Simulation summary

With PET-OMat-S+D3(BJ) (machine-learned potential), we obtain for Ga8Te5Se3 (space group Pm) (Pm order with 19% unlike pairs) a formation energy of -0.38 eV per atom.
With PET-OMat-S (machine-learned potential), we obtain for TiNi6Si (space group P4/mmm) a shear modulus (Hill average) of 95.28 GPa, a Young's modulus (Hill average) of 247.3 GPa, an elastic constant C11 of 292.9 GPa, an elastic constant C12 of 154.9 GPa, an elastic constant C13 of 163.6 GPa and an elastic constant C33 of 282.2 GPa.
With HSE06 hybrid DFT, we obtain for MgHgZn2Te4 (space group Aem2) a density of 5.682 g/cm³, a mean distance to the nearest neighbour of 2.700 Å, a lattice constant a of 8.966 Å, a lattice constant b of 8.958 Å and a lattice constant c of 12.61 Å.
In the lab, AgAl (R-3m) shows a volume of 17.18 Å³/atom (diffraction). Calculations on AgAl (space group P2_13) with GGA-PBEsol yield a volume of 16.4 Å³ per atom.